Calculated properties

Compound  Symmetry  System  experiment  Theory  Volume [Å³/atom]
FeAl  Imma  at 6 GPa  FeAl (Pm-3m) at ambient pressure: volume = 12.32 Å³/atom (diffraction)  GGA-PBEsol  11.3
orthorhombic ordered Sc0.75Al0.25N  Cmmm  under biaxial strain of -1% in the (001) plane  -  r²SCAN  10.6
D03-ordered triiron aluminide  -  -  -  HSE12s  13.2
orthorhombic RuTi3  Immm  under biaxial strain of -2% in the (001) plane  -  r²SCAN  15.3